crystal  space group  measured  functional  computed band gap [eV]
Y4SnTeSe2  P2/m  -  r²SCAN+rVV10  0.00
Cu2HgSnS4  I-42m  band gap 0.83 eV (powder, UV/Vis/NIR diffuse reflectance)  HSE06  0.69
BaAlGeH  P3m1  -  HSE06  1.21
C3H9Cl4SSb  C2/c  -  r²SCAN+rVV10  3.26
BaMnS3  C2/c  -  HSE06  0.85
La7PdCl12  P-1  -  HSE06  0.47
TiPdIn  P6_3/mmc  -  r2SCAN  0.00
Cs2ZnSn  Cmcm  -  HSE06  1.06